Simulation summary

YNi2Zn9 (I41/amd)
functional: r2SCAN meta-GGA
ρλ product along the least favorable axis: 19.4 ×10⁻¹⁶ Ω m²

Cs4PbCl6 (R-3c)
functional: r2SCAN+rVV10
bulk elastic modulus: 16 GPa
measured: bulk modulus 13.2 GPa (trigonal phase I, single crystal, 300 K, high-pressure single-crystal X-ray diffraction)

Cr<sub>2</sub>PdS<sub>4</sub> (Fd-3m, #227)
functional: r2SCAN meta-GGA
reflectance at 450 nm: 36 %
reflectance at 550 nm: 33 %
reflectance at 633 nm: 29 %
reflectance at 650 nm: 28 %

Cl<sub>6</sub>MnPu (C2/m, #12)
functional: r2SCAN+U+rVV10
hole effective mass at 5° from [101]: 1.4 mₑ
hole effective mass at 5° from [10−1]: 7.6 mₑ
hole eff. mass (b direction): 12 mₑ